{"compound": "ErNi₂Si₂", "space_group": "I4/mmm", "system": "+1.5% biaxial strain parallel to (100)", "method": "PBEsol", "magnetic moment [μB per atom]": 0.52}
{"compound": "Ti5MnSn3", "space_group": "P63/mcm", "method": "PBE", "magnetic moment [μB per atom]": 0.00}
{"compound": "FeGe₃SSeTe₂", "space_group": "Pm", "method": "PBE", "remark": "not the ground state", "magnetic moment [μB per atom]": 0.50}
{"compound": "LiMnF3", "space_group": "P6322", "method": "PBE", "remark": "not the ground state", "magnetic moment [μB per atom]": 1.00}
{"compound": "MnTe", "space_group": "Fm-3m", "system": "+0.5% biaxial strain in the (111) plane", "method": "RPBE", "remark": "not the ground state", "magnetic moment [μB per atom]": 2.40}
{"compound": "AgCu3Mn2F12", "space_group": "Cmmm", "method": "r2SCAN", "magnetic moment [μB per atom]": 0.33}
{"compound": "Heusler Ni2MnSb", "space_group": "Fm-3m", "method": "PBEsol", "magnetic moment [μB per atom]": 0.97, "observed": "saturation moment per atom 0.8175 μB (low-temperature magnetization)"}
{"compound": "KOSeTi", "space_group": "Pmm2", "system": "-1.5% biaxial strain parallel to (100)", "method": "PBEsol", "magnetic moment [μB per atom]": 0.25}